Simulation summary

dhcp Cu; PET-OMat-S (machine-learned potential); volume: 12 Å³/atom [experimental value: Cu (Fm-3m): volume 11.58 Å³/atom (diffraction)]
wurtzite GaAs (space group P6$_3$mc, #186); PET-OMat-S (machine-learned potential); volume: 24 Å³/atom [experimental value: GaAs (F-43m): volume 22.59 Å³/atom (diffraction)]